Simulation summary

formula & space group & case & theory & result & measured \\
\hline
Hg₄SeTe₃ & P3m1, #156 & - & PET-OMAD-S (machine-learned potential) & lowest optical phonon at the zone centre (negative if imaginary) 13.44 cm⁻¹ & - \\
half-Heusler TaFeSb & F4̄3m, #216 & - & MACE-MPA-0 (machine-learned potential) & volume 17 Å³ per atom & - \\
h-boron nitride & - & biaxially strained by +1.2% in the (0001) plane & GW (G0W0@PBEsol) & calculated smallest direct gap 4.995 eV & BN (hexagonal (layered), P63/mmc): smallest direct gap 6.42 eV (film, 300 K, photocurrent excitation spectroscopy) \\
β-tin Ge & I41/amd & - & SevenNet-l3i5 (machine-learned potential) & bulk modulus 61 GPa & Ge (diamond cubic, Fd-3m): bulk modulus 75.8 GPa \\